crystal  symmetry  case  experiment  theory  remark  result
trigonal GST124  -  (101̄1)-oriented surface, film thickness 11.2 Å  -  DFT-PBE  -  surface energy per unit area 0.22 J/m2
nickel gallium sulfide  -  2D sheet  -  DFT-r2SCAN  -  ionization potential (IP) 4.89 eV
ordered PbZr₀.₅Ti₀.₅O₃  No. 38  (010)-oriented surface, film thickness 16.0 Å  -  DFT-r2SCAN  doubtful: it includes the strain energy of another functional's geometry  surface energy per unit area 0.83 J/m2
ordered PbS₀.₆Se₀.₄  No. 71  (010)-oriented surface, film thickness 12.2 Å  -  HSEsol  -  EA 3.19 eV
TiTaSi2  Immm  neutral Ta vacancy, under +1% of biaxial strain in the (010) plane (on the ordered crystal's own axes), 32-atom cell  -  DFT-PBEsol  -  density of states within about 0.4 eV of the Fermi energy 0.561 states/eV per atom
rock-salt AgBr  Fm-3m  -  volume 24.07 Å³/atom (diffraction)  PBE+D3(BJ)  -  V/N 23.6 Å³ per atom
PbSiCS  No. 160  2D sheet, 2 monolayers  -  HSEsol  -  calculated bandgap energy 0.77 eV
ordered Ge₀.₅Si₀.₅O₂  No. 65  (010)-oriented surface, film thickness 9.2 Å  -  DFT-r2SCAN  -  ionization potential (IP) 7.86 eV